CoNi2Pd (P4/mmm), (001) plane strained biaxially by +2% by BEEF-vdW -> computed band-gap energy 0.00 eV
Pt3Sn (Fm-3m) by r²SCAN -> volume 16.6 Å3/atom [measured: Pt3Sn (Pm-3m): volume 16.00 Å³/atom (diffraction)]
K2In2IBr5 (P1) by GW (G0W0@HSE06) -> computed band-gap energy 2.36 eV
InAl3Se4 (P6_3mc) by MACE-MPA-0+D3(BJ) (machine-learned potential) (remark: without LO-TO splitting) -> highest optical phonon frequency at Γ 421 cm-1
CaCuO2 (Cmmm), +1.5% uniaxial strain along [001] by r2SCAN+D3(BJ) -> DOS within ~0.2 eV of E_F 0.272 states/eV per atom
RhZn7 (Fm-3m), cell parameters taken from RhPd7 by SG4 (remark: doubtful) -> DOS within ~0.2 eV of E_F 0.339 states/eV per atom
MgZnPI (Pmm2) by GGA-PBEsol (remark: doubtful) -> directionally averaged hole effective mass (harmonic mean) 0.638 m0
CdMgSeTe (R3m) by GGA-PBEsol (remark: without LO-TO splitting) -> highest optical phonon frequency at Γ 246 cm-1
LiCu2F6 (P321) by GGA-PBEsol (remark: doubtful) -> volume 10.4 Å3/atom
CoCuInSb (P2/m) by r²SCAN -> unit cell dimension a 5.033 Å, length of lattice vector b 3.968 Å, unit-cell parameter c 7.047 Å, density 8.478 g/cm3, average nearest-neighbour interatomic distance 2.553 Å, cell angle beta (conventional cell) 91.91 degrees
K2GeI4 (I4/mmm) by r²SCAN -> C13 6.83 GPa, C33 28.77 GPa, C44 3.35 GPa, polycrystalline Poisson's ratio ν (Hill average) 0.306, longitudinal sound velocity v_l (polycrystalline) 2.572 km/s, S-wave velocity of the polycrystalline material 1.361 km/s
Ti2CoAl3 (P63/mmc) by PET-OMat-S (machine-learned potential) -> C44 99.17 GPa, polycrystalline Poisson's ratio ν (Hill average) 0.217, longitudinal sound velocity v_l (polycrystalline) 7.407 km/s, S-wave velocity of the polycrystalline material 4.453 km/s, Debye temperature from elastic constants 596.0 K
Nb3W2Mo4 (P-3m1) by MACE-MPA-0 (machine-learned potential) -> bulk modulus B_0 305 GPa
TiNi5Cu2 (I4/mmm), (001) plane strained biaxially by -1.6% by HSE12 -> volume 11.1 Å3/atom
CoAl6 (R-3m) by r²SCAN -> DOS within ~0.2 eV of E_F 0.403 states/eV per atom, degree of spin polarisation around E_F -15.08 %, largest local magnetic moment (spin contribution) 0.978 μ_B
W2HfS5Te (Cm) by r2SCAN+rVV10 (remark: doubtful) -> directionally averaged hole effective mass (harmonic mean) 2.144 m0